Computed values

1. As2S7 (P-1): rev-vdW-DF2 (remark: doubtful) directional harmonic mean hole mass ⟨1/m<sub>h</sub>*⟩⁻¹ 1.073 m0
2. TiLa<sub>3</sub>O<sub>4</sub>Cl<sub>5</sub> (Pnma, orthorhombic): r²SCAN directional harmonic mean hole mass ⟨1/m<sub>h</sub>*⟩⁻¹ 0.933 m0
3. Ba<sub>2</sub>SiOSe<sub>3</sub> (P2<sub>1</sub>/m, monoclinic): HSE06 (remark: doubtful) directional harmonic mean hole mass ⟨1/m<sub>h</sub>*⟩⁻¹ 0.561 m0
4. WS2 (P-6m2), at 3 GPa: r²SCAN+rVV10 directional harmonic mean hole mass ⟨1/m<sub>h</sub>*⟩⁻¹ 0.790 m0; vs experimental value: WS2 (single layer, P63/mmc): hole mass = 0.4 m_e (monolayer, film, 110 K, ARPES)
5. perovskite ZnKF<sub>3</sub> (Pm-3m, cubic): GGA-PBEsol (remark: doubtful) directional harmonic mean hole mass ⟨1/m<sub>h</sub>*⟩⁻¹ 1.099 m0
6. Cd<sub>3</sub>SnSeTe<sub>3</sub> (R3m, rhombohedral): LAK directional harmonic mean hole mass ⟨1/m<sub>h</sub>*⟩⁻¹ 1.469 m0
7. V<sub>2</sub>AuCuAg<sub>4</sub>Te<sub>8</sub> (I-4m2, tetragonal): r²SCAN directional harmonic mean hole mass ⟨1/m<sub>h</sub>*⟩⁻¹ 0.430 m0
8. YbAsO4 (I41/amd), -1.5% uniaxial strain along [001]: GGA-PBEsol (remark: 4f levels left out) directional harmonic mean hole mass ⟨1/m<sub>h</sub>*⟩⁻¹ 2.612 m0, strain energy 2.672 meV per atom, uniaxial stress σ (positive in tension) -4.439 GPa
9. SnMgO<sub>3</sub> (R32, rhombohedral): r²SCAN (remark: doubtful) directional harmonic mean hole mass ⟨1/m<sub>h</sub>*⟩⁻¹ 2.140 m0
10. Sb2O3 (P21/m), at 4 GPa: rev-vdW-DF2 (remark: doubtful) directional harmonic mean hole mass ⟨1/m<sub>h</sub>*⟩⁻¹ 1.130 m0
11. alpha-nitrogen (N), at a pressure of 1.5 GPa: LDA (remark: doubtful) directional harmonic mean hole mass ⟨1/m<sub>h</sub>*⟩⁻¹ 5.865 m0
12. C<sub>22</sub>H<sub>10</sub>Cl<sub>4</sub>N<sub>2</sub> (P-1, triclinic), at a pressure of 1 GPa: rVV10 (remark: doubtful) directional harmonic mean hole mass ⟨1/m<sub>h</sub>*⟩⁻¹ 1.959 m0
13. zinc-blende GaN, under uniaxial strain of +1.6% in the [110] direction: mTASK directional harmonic mean hole mass ⟨1/m<sub>h</sub>*⟩⁻¹ 0.389 m0; vs experimental value: unstrained GaN (wurtzite, P63mc): hole mass = 0.8 m_e (approximate)
14. Mg<sub>2</sub>SeTe (Cm, monoclinic), ordered, space group Cm: GGA-PBEsol directional harmonic mean hole mass ⟨1/m<sub>h</sub>*⟩⁻¹ 0.532 m0, configurational energy (P3m1 ordering taken as zero) -3.245 meV per atom
15. C<sub>8</sub>H<sub>4</sub>As<sub>2</sub> (P2<sub>1</sub>/c, monoclinic), at a pressure of 4 GPa: LDA directional harmonic mean hole mass ⟨1/m<sub>h</sub>*⟩⁻¹ 0.738 m0
16. ordered Rb1.5K0.5ZnPb (Pm, No. 6): r²SCAN directional harmonic mean hole mass ⟨1/m<sub>h</sub>*⟩⁻¹ 1.063 m0
17. C<sub>7</sub>H<sub>3</sub>BrN<sub>4</sub> (P2<sub>1</sub>, monoclinic), at a pressure of 1.5 GPa: rVV10 (remark: doubtful: the cell isn't fully relaxed) directional harmonic mean hole mass ⟨1/m<sub>h</sub>*⟩⁻¹ 1.406 m0
18. La<sub>2</sub>GeBr<sub>2</sub> (P-3m1, trigonal): r²SCAN+D3(BJ) (remark: doubtful) directional harmonic mean hole mass ⟨1/m<sub>h</sub>*⟩⁻¹ 0.964 m0
19. Al<sub>2</sub>Na<sub>2</sub>SeS<sub>3</sub> (C2, monoclinic): PBEsol+D3 directional harmonic mean hole mass ⟨1/m<sub>h</sub>*⟩⁻¹ 0.633 m0
20. CdHgBeS<sub>3</sub> (Imm2, orthorhombic): r²SCAN directional harmonic mean hole mass ⟨1/m<sub>h</sub>*⟩⁻¹ 0.362 m0, 50th-percentile optical transition energy 5.982 eV
21. Sc<sub>2</sub>MgSe<sub>2</sub>S<sub>2</sub> (C2, monoclinic): mTASK directional harmonic mean hole mass ⟨1/m<sub>h</sub>*⟩⁻¹ 2.538 m0
22. Na<sub>2</sub>SiMoN<sub>4</sub> (I-4, tetragonal), ε<sub>biax</sub> = +3% in the (001) plane: HSE06 (remark: doubtful) directional harmonic mean hole mass ⟨1/m<sub>h</sub>*⟩⁻¹ 1.714 m0
23. AlGaZnSe<sub>2</sub>TeS (P1, triclinic): GGA-PBEsol directional harmonic mean hole mass ⟨1/m<sub>h</sub>*⟩⁻¹ 0.443 m0
24. C<sub>7</sub>H<sub>8</sub>Cl<sub>2</sub>O<sub>4</sub> (C2, monoclinic): r²SCAN+D3(BJ)-ATM (remark: doubtful) directional harmonic mean hole mass ⟨1/m<sub>h</sub>*⟩⁻¹ 8.241 m0